DFT results

At the DFT-r2SCAN level, tetragonal V-W-Pd compound VW2Pd12 (I4/m, no. 87) shows a density of 12.73 g/cm³, a mean distance to the nearest neighbour of 2.712 Å, a lattice constant a of 6.219 Å, a lattice constant c of 11.44 Å, a mean distance from V to its 12 nearest neighbours of 2.739 Å and a mean distance from W to its 12 nearest neighbours of 2.741 Å.
At the DFT-r2SCAN level, hexagonal hafnium titanium copper telluride (Hf3Ti3CuTe2) (P-62m, no. 189) shows a density of 9.488 g/cm³, a mean distance to the nearest neighbour of 2.747 Å, a lattice constant a of 7.429 Å, a lattice constant c of 3.654 Å, a mean distance from Hf to its 11 nearest neighbours of 3.008 Å and a mean distance from Ti to its 11 nearest neighbours of 3.073 Å.
At the DFT-r2SCAN level, triclinic In4Ga2ScAlO12 (P1, no. 1) shows a density of 5.910 g/cm³, a mean distance to the nearest neighbour of 1.939 Å, a lattice constant a of 6.362 Å, a lattice constant b of 6.403 Å, a lattice constant c of 7.153 Å and a mean distance from Al to its 6 nearest neighbours of 1.945 Å.
At the DFT-HSE06 level, tetragonal CuAgMnSiS4 (I-4, no. 82) shows a density of 3.928 g/cm³, a mean distance to the nearest neighbour of 2.254 Å, a lattice constant a of 5.461 Å, a lattice constant c of 10.85 Å, a mean distance from Cu to its 4 nearest neighbours of 2.332 Å and a mean distance from Ag to its 4 nearest neighbours of 2.531 Å.
According to DFT-r2SCAN, orthorhombic ordered CaGa3Si0.5Ge0.5 (Amm2, no. 38) has a density of 4.943 g/cm³, a mean distance to the nearest neighbour of 2.661 Å, a lattice constant a of 6.336 Å, a lattice constant b of 6.342 Å, a lattice constant c of 10.02 Å and a mean distance from Ca to its 18 nearest neighbours of 3.424 Å.
According to DFT-r2SCAN, monoclinic Mg-Cd-Sc-In compound MgCd2Sc6In3 (C2/m, no. 12) has a density of 5.384 g/cm³, a mean distance to the nearest neighbour of 3.031 Å, a lattice constant a of 10.00 Å, a lattice constant b of 7.098 Å, a lattice constant c of 7.887 Å and a β of the conventional cell of 108.0 °.
According to DFT-HSE06, monoclinic In4Al2AsSb5 (C2, no. 5) has a density of 5.219 g/cm³, a mean distance to the nearest neighbour of 2.663 Å, a lattice constant a of 14.11 Å, a lattice constant b of 6.333 Å, a lattice constant c of 8.983 Å and a β of the conventional cell of 108.3 °.
At the r²SCAN+rVV10 level, orthorhombic ordered Ge0.5Sn0.5Se0.75Te0.25 (Amm2, no. 38) shows a density of 5.972 g/cm³, a mean distance to the nearest neighbour of 2.649 Å, a lattice constant a of 8.430 Å, a lattice constant b of 4.223 Å, a lattice constant c of 11.67 Å and a mean distance from Ge to its 5 nearest neighbours of 2.901 Å.
At the DFT-r2SCAN level, orthorhombic palladium monosilicide shows a density of 7.565 g/cm³, a mean distance to the nearest neighbour of 2.436 Å, a lattice constant a of 5.568 Å, a lattice constant b of 3.457 Å, a lattice constant c of 6.135 Å and a mean distance from Pd to its 10 nearest neighbours of 2.666 Å. As measured, it has a density of 7.76 g/cm³ (MnP type) and a = 5.65, b = 3.4, c = 6.15 Å (powder, X-ray diffraction, on the paper's own axes).
According to DFT-HSE06, monoclinic Rb2BaCd2Se3S (Cm, no. 8) has a density of 4.321 g/cm³, a mean distance to the nearest neighbour of 2.901 Å, a lattice constant a of 17.30 Å, a lattice constant b of 4.455 Å, a lattice constant c of 8.810 Å and a β of the conventional cell of 114.8 °.
At the DFT-HSE06 level, monoclinic CuAg3Sb4S8 (Pm, no. 6) shows a density of 5.069 g/cm³, a mean distance to the nearest neighbour of 2.442 Å, a lattice constant a of 6.223 Å, a lattice constant b of 3.861 Å, a lattice constant c of 15.42 Å and a β of the conventional cell of 91.24 °.
According to DFT-r2SCAN, triclinic zirconium niobium vanadium nitride (Zr2NbVN4) (P1, no. 1) has a density of 7.149 g/cm³, a mean distance to the nearest neighbour of 2.130 Å and a mean distance from Zr to its 6 nearest neighbours of 2.229 Å.